DFT results

Calculations on a neutral vacancy on the P sublattice (V_P) in CuPt-ordered GaP0.5As0.5 (28-atom cell) with DFT-LDA (remark: doubtful) yield a net spin magnetisation per cell of 0.000 μ_B and a highest spin moment of any atom of 0.000 μ_B.

Calculations on substitutional P on the Se site (P_Se) (next to 2 Sn and 1 Zr) in ZrSnSe4 (P2/m) (1 in 16) with PBE+D3(BJ) yield an energy of substitution of 1.7 eV.

Calculations on a free-standing 2D crystal of vanadium oxymonochloride (Pmmn) (2 layers) with DFT (PBEsol) yield a mean density of states in a window of roughly ±0.2 eV centred on E_F of 0.799 states/eV per atom, a spin polarisation in the vicinity of the Fermi level of 100 % and a highest spin moment of any atom of 1.919 μ_B.

With SCAN, we obtain for ordered YZn0.5Hg0.5 (Fm-3m) (remark: doubtful: it includes the strain energy of another functional's geometry) an E_f of -0.6 eV/atom.

With MACE-MPA-0 (machine-learned potential), we obtain for VWCN (R3m) a cell volume per atom of 9 Å^3/atom.

Calculations on the (11-20) surface of RuCuAl4 (R-3m) (8.2 Å film) with DFT (PBEsol) yield a mean density of states in a window of roughly ±0.2 eV centred on E_F of 0.477 states/eV per atom.

With HSEsol, we obtain for the (110) surface of TaP (I41md) (8.3 Å film) (remark: doubtful: the step to a band edge, which was taken from another method's bands, may not hold here) an E_vac − E_VBM of 4.2 eV.

Calculations on the (11-20) surface of L11 PtCu (6.8 Å film) with EAM (force field) yield a specific surface energy of 2.6 J/m2.

Calculations on the (101) surface of molybdenum mononitride (I4/mmm) (11.0 Å film) with DFT (PBE) yield a mean density of states in a window of roughly ±0.2 eV centred on E_F of 0.660 states/eV per atom.

With MACE-MPA-0 (machine-learned potential), we obtain for rock-salt potassium iodide a cell volume per atom of 46 Å^3/atom. In experiments on it, the volume is 44.09 Å³/atom (diffraction).

With WC, we obtain for a free-standing 2D crystal of ordered GeS0.5Se0.5 (P2_1/m) (4 layers) (remark: doubtful) a hole effective mass (harmonic mean over directions) of 0.532 m0.

With MACE-MPA-0 (machine-learned potential), we obtain for the (001) surface of rutile-type CaBr2 (P42/mnm) (6.6 Å film) a specific surface energy of 0.4 J/m2.

Calculations on HgZn2S2Se (P3m1) with DFT (PBE) yield an elastic tensor component C33 of 118.0 GPa, an elastic tensor component C44 of 18.45 GPa and a Poisson's ratio (Voigt–Reuss–Hill average) of 0.328.

Calculations on HfV2H4 (I4_1/a) with r2SCAN meta-GGA yield an E_f of -0.4 eV/atom.

With SevenNet-0 (machine-learned potential), we obtain for the (100) surface of LiFeP (P4/nmm) (3.7 Å film) a specific surface energy of 1.3 J/m2.

Calculations on a free-standing 2D crystal of dicopper sulfate (Fddd) (1 layer) with r2SCAN+D4 yield an electron affinity χ of 3.0 eV.

With r2SCAN meta-GGA, we obtain for Na2ZnHgH6 (Fm-3m) an E_f of 0.0 eV/atom.

With DFT (PBEsol), we obtain for ordered Zn0.75Cd0.25Te (P6_3mc) a cell volume per atom of 29 Å^3/atom.

Calculations on Fe2CoPd (P4/mmm) with EAM (force field) yield a cell volume per atom of 12 Å^3/atom.

With DFT (PBEsol), we obtain for a neutral Ge vacancy in GeSiO4 (Pmn21) (48-atom cell, from the pure elements) a defect formation enthalpy ΔH_f of 11.3 eV.

With DFT (PBE), we obtain for wurtzite lithium chloride a unit-cell edge length a of 3.933 Å and a c of 6.285 Å. In experiments on LiCl (P63mc), a = 3.852, c = 6.118 Å (film, 223 K, powder X-ray diffraction).

With DFT (PBEsol), we obtain for ordered In0.25Ga0.75P0.25As0.5Sb0.25 (Pmm2) a cell volume per atom of 25 Å^3/atom.

With HSE06 hybrid DFT, we obtain for the (11-20) surface of ilmenite-type MgSnO3 (R-3) (7.9 Å film) an electron affinity χ of 5.0 eV.

Calculations on a sheet of Hf4TiS10 (C2/m) (1 layer) with DFT-LDA yield a hole effective mass (harmonic mean over directions) of 0.215 m0.

With DFT (PBEsol), we obtain for a (111) film of La3Mg (about 12 Å thick, with Ag for the outermost La) (remark: doubtful) a mean density of states in a window of roughly ±0.2 eV centred on E_F of 0.656 states/eV per atom.

Calculations on a free-standing 2D crystal of ordered Sn0.5Ge0.5SSe (Pm) (1 layer) with r2SCAN+rVV10 (remark: doubtful) yield an electron affinity χ of 5.8 eV.

With DFT-LDA, we obtain for ordered NbWS3.5Se0.5 (Pm) (remark: doubtful) a mean density of states in a window of roughly ±0.4 eV centred on E_F of 0.447 states/eV per atom.

Calculations on ZrPbSiO6 (P2) with HSE06 hybrid DFT yield a calculated electronic band gap of 3.8 eV.

With r2SCAN meta-GGA, we obtain for substitutional Zn on the Al site (Zn_Al) (site 1 of 3) in ordered Ga0.5Al1.5O3 (R3) (1 in 12) a calculated largest energy gap near the Fermi level of 5.037 eV and a calculated energy of the lowest unoccupied state relative to the highest occupied state of 0.000 eV. Experimentally, Ga0.5Al1.5O3 (alloy, R-3c) has a band gap of 7.88 eV (film, XPS energy-loss onset).

With DFT-LDA, we obtain for Ni6GaSi (P4/mmm) a cell volume per atom of 10 Å^3/atom.

With DFT (PBEsol), we obtain for CsCl-type iron monoaluminide a total magnetic moment per atom of 0.4 μB per atom.

Calculations on the (11-20) surface of ordered LiCd0.5Zn0.5P (R3m) (4.2 Å film) with PBE0@PBE yield a calculated direct gap E_g,dir of 2.814 eV.